Computed values

When CdO (Pm-3n) is calculated with r²SCAN (remark: without LO-TO splitting), the ω<sub>max</sub>(Γ) is 558 cm⁻¹. Experiment gives CdO (rocksalt, Fm-3m) a highest zone-centre phonon of 262 cm⁻¹ (infrared measurements).
When AlBiO<sub>4</sub> (Cmmm) is calculated with r²SCAN (remark: without LO-TO splitting), the ω<sub>max</sub>(Γ) is 721 cm⁻¹.
We ran EAM (force field) on MoSi2-type Ti2Pd (I4/mmm) (-2.25% uniaxial strain along [100], other dimensions held) (remark: without LO-TO splitting) and found that its ω<sub>max</sub>(Γ) is 264 cm⁻¹.
When Ca<sub>3</sub>PbO<sub>5</sub> (P-43m) is calculated with GGA-PBEsol (remark: without LO-TO splitting), the ω<sub>max</sub>(Γ) is 567 cm⁻¹.
When Ti2WAl (P4/mmm) is calculated with GGA-PBEsol (remark: without LO-TO splitting), the ω<sub>max</sub>(Γ) is 315 cm⁻¹.
When NiAs-type NbS (under uniaxial strain of -1% in the [1-100] direction) is calculated with MACE-MPA-0 (machine-learned potential) (remark: without LO-TO splitting), the ω<sub>max</sub>(Γ) is 383 cm⁻¹.
When B<sub>2</sub>NP (Pmn2<sub>1</sub>) is calculated with PET-OMat-S (machine-learned potential) (remark: without LO-TO splitting), the ω<sub>max</sub>(Γ) is 982 cm⁻¹.
When Ba<sub>2</sub>LaNbO<sub>6</sub> (R-3) ((0001) biaxial strain, ε = +0.8%) is calculated with GGA-PBEsol (remark: without LO-TO splitting), the ω<sub>max</sub>(Γ) is 744 cm⁻¹.
We ran PET-OMat-S (machine-learned potential) on InVO<sub>2</sub> (R-3m) (applied [0001]–[1-100] shear of +4.5%) (remark: without LO-TO splitting) and found that its ω<sub>max</sub>(Γ) is 524 cm⁻¹.
We ran GGA-PBEsol on La4N2S3 (C2/c) (-1.5% uniaxial strain along [010]) (remark: without LO-TO splitting) and found that its ω<sub>max</sub>(Γ) is 539 cm⁻¹.
We ran PET-OMAD-S+D3(BJ) (machine-learned potential) on ZrS<sub>2</sub> (R-3m) (P = 2 GPa) (remark: without LO-TO splitting) and found that its ω<sub>max</sub>(Γ) is 343 cm⁻¹. As measured, ZrS2 (1T trigonal (phase I), P-3m1) at ambient pressure has a highest zone-centre phonon of 332.7 cm⁻¹ (powder, Raman scattering).
When Lu<sub>2</sub>SiO<sub>5</sub> (C2/c) is calculated with HSE06 (remark: without LO-TO splitting), the ω<sub>max</sub>(Γ) is 815 cm⁻¹.